Computed values

Within PBE+D3(BJ), a sheet of TiMoSe4 (space group Pmma) (3 layers) is found to have a density of states within about 0.2 eV of the Fermi energy of 0.560 states/eV per atom.
Within PBEsol, TiCrSi2 (space group Imm2) is found to have a bulk modulus of 172 GPa.
Ga substituting for Ni (next to 8 Fe and 4 Pt) in Fe4CoPtNi2 (space group P4/mmm) (1 in 8) was studied in PBE, where its density of states within about 0.4 eV of the Fermi energy equals 0.816 states/eV per atom, its spin polarization around the Fermi energy equals -39.59 %, its net magnetic moment of the simulation cell (spin only) equals 53.7 μB and its largest local spin magnetic moment μ$_{spin}$ equals 2.626 μB.
ordered Mg$_{0.2}$Zn$_{0.8}$S (space group R3m, No. 160) was studied in PET-OMat-S (machine-learned potential), where its V/N equals 20.8 Å³ per atom.
Within PBE, a Fe$_{Zn}$ center (site 2 of 3) in Cd2 Mg1 O6 Zn3 (space group P3m1, No. 156) (substituted fraction x = 1/9) is found to have a substitution energy E$_{sub}$ of 0.97 eV.
A 2D sheet of B1 N1 (space group P$\bar{6}$m2, No. 187) (3-layer slab) was studied in revPBE, where its IP equals 5.69 eV.
Within PBEsol, Ti2GaAl (space group Pmmm) is found to have a formation energy per atom of -0.47 eV/atom.
A Vac$_{O}^{×}$ center (next to 1 Li, 1 Mn and 1 V) in Fe1 Li2 Mn1 O8 V2 (space group C2/m, No. 12) (42-atom supercell, referenced to the pure elements) was studied in PBEsol, where its defect formation energy equals 5.22 eV.
Fe1 S2 Se2 Ti2(001) surface (space group C2/m, No. 12) (15.7 Å thick) was studied in MACE-MPA-0 (machine-learned potential), where its surface formation energy equals 1.00 J/m².
diamond cubic Sn was studied in r2SCAN+SOC (remark: doubtful), where its density of states within about 0.2 eV of the Fermi energy equals 0.054 states/eV per atom.
Within PET-MAD-S 1.6 (machine-learned potential), the (10-10) surface of Cd3Hg3S3TeSe2 (space group P31m) (6.4 Å film) is found to have a surface formation energy of 0.27 J/m².
Measurements on bulk Cl6 Cs2 Sn1 (cubic vacancy-ordered perovskite, Fm-3m) find an optical gap of 4.4 eV (powder, optical absorption). Cl6 Cs2 Sn1(111) surface (space group Fm$\bar{3}$m, No. 225) (11.5 Å thick) was studied in HSEsol, where its calculated minimum direct band gap equals 4.064 eV.
Within PBE, a sheet of Sb2S3 is found to have a unit cell dimension a of 3.859 Å, a lattice parameter b of 11.03 Å and a thickness between the outermost atoms of 4.990 Å.
Within LDA, N4 O3 Sc2 Si3 (space group P$\bar{4}$2$_{1}$m, No. 113) is found to have a harmonic average of the effective mass of holes over crystal directions of 1.817 m₀.
Al5 Fe2 Ni3 (space group C2/m, No. 12) was studied in PET-OMat-S (machine-learned potential), where its softest optical mode frequency at q = 0 (negative if unstable) equals 131.1 cm^-1.
An As$_{S}$ center (site 7 of 7) in ordered SnS$_{1.75}$Se$_{0.25}$ (space group P3m1, No. 156) (substituted fraction x = 1/21) was studied in PBE+D3(BJ), where its unit cell dimension a equals 3.718 Å, its c lattice constant equals 22.65 Å, its average distance from the dopant site to its 3 nearest neighbors equals 2.702 Å and its change in cell volume per atom equals -1.243 %.
Within PBEsol, a thin film exposing the (001) face of Ni1 Si1 (about 11 Å thick, with platinum in place of the outermost nickel) is found to have a mean nearest-neighbour distance of 2.279 Å, a thickness between the outermost atoms of 10.23 Å and a nearest-neighbor distance between a substituted site and the rest of the film of 2.386 Å.
Pt1 Rh1(110) surface (space group P4/mmm, No. 123) (5.8 Å thick) was studied in LDA (remark: doubtful: it includes the strain energy of another functional's geometry), where its surface formation energy equals 2.69 J/m².
Within r2SCAN, cubic ZrC(110) surface (8.3 Å thick) is found to have a calculated bandgap energy of 0.00 eV.
Within r2SCAN+SOC, a V$_{Hf}^{×}$ center in ordered Hf$_{0.25}$Zr$_{0.25}$Ti$_{0.5}$N (space group C2/m, No. 12) (32-atom supercell) is found to have a density of states within about 0.4 eV of the Fermi energy of 0.313 states/eV per atom.
Within PBE, Ir1 O4 Ti1(010) surface (space group Cmmm, No. 65) (6.5 Å thick) is found to have a density of states within about 0.2 eV of the Fermi energy of 0.640 states/eV per atom.
Cd1 P1 Se3 (space group R$\bar{3}$, No. 148) was studied in PET-OMAD-S+D3(BJ) (machine-learned potential), where its bulk modulus equals 38 GPa.
Within PBEsol, a Ga$_{Si}$ center in ordered ZrSi$_{0.5}$Ge$_{0.5}$ (space group Pmn2$_{1}$, No. 31) (dopant: Ga, 12.5%) is found to have a unit cell dimension a of 3.820 Å, a lattice parameter b of 7.016 Å, a c lattice constant of 5.334 Å, an average distance from the dopant site to its 9 nearest neighbors of 2.762 Å and a change in cell volume per atom of 0.436 %.
Within PBE+D3(BJ), ordered Ga$_{0.75}$Al$_{0.25}$As(010) surface (space group Cm, No. 8) (8.2 Å thick) is found to have an electron affinity (EA) of 3.81 eV.
NiAs-type PtPb(10$\bar{1}$0) surface (3.8 Å thick) was studied in PBE, where its mean nearest-neighbour distance equals 2.807 Å, its slab thickness between the outermost nuclei equals 2.311 Å and its closest atom–atom distance equals 2.774 Å.
Within r2SCAN, a 2D sheet of Bi4 Sb2 Te9 (remark: doubtful: it includes the strain energy of another functional's geometry) is found to have a formation energy per atom of -0.20 eV/atom.
Al4 Ni3(001) surface (space group C2/m, No. 12) (12.4 Å thick) was studied in PBEsol, where its E$_{vac}$ − E$_{F}$ equals 4.80 eV.
Tl4SeS3 (space group Fmm2) was studied in PBEsol, where its formation energy per atom equals -0.23 eV/atom.
Within PBE+D3(BJ), a 2D sheet of Hf2 S6 Ti1 (space group C2/m, No. 12) (1 ML) is found to have an electron effective mass of 0.53 m₀.
A (110) film of RuZr (about 11 Å thick, with Pt for the outermost Ru) was studied in r2SCAN, where its density of states within about 0.2 eV of the Fermi energy equals 0.382 states/eV per atom.
Within PBEsol, O5 Ta2(010) surface (space group Cmmm, No. 65) (19.5 Å thick) is found to have a surface formation energy of 0.75 J/m².
Within PET-MAD-S 1.6 (machine-learned potential), the (110) surface of MgCuSn (space group F-43m) (4.4 Å film) is found to have a surface formation energy of 1.01 J/m².